[GGA-PBEsol] Sn2SiGe3 (P3m1), neutral Ge vacancy (next to 1 Ge and 3 Si), 24-atom cell, from the pure elements: defect formation energy = 1.46 eV
[GGA-PBE] CoO2Pt (R-3m), neutral antisite Co on the Pt sublattice, 28-atom cell, from the pure elements (remark: doubtful: it includes the strain energy of another functional's geometry): defect formation energy = -0.04 eV
[SCAN] CNZr3 (R3c), neutral N monovacancy, 30-atom cell: electronic DOS in a window of about ±0.4 eV centered on the Fermi energy = 0.595 states/eV per atom
[GGA-PBE] LaRu2Si2 (I4/mmm): a-axis length = 4.243 Å, c-axis length = 9.998 Å, crystallographic density Dx = 7.330 g cm⁻³, mean nearest-neighbour (NN) spacing = 2.573 Å, shortest nearest-neighbor distance = 2.397 Å; vs experiment: a = 4.22, c = 9.951 Å (diffraction)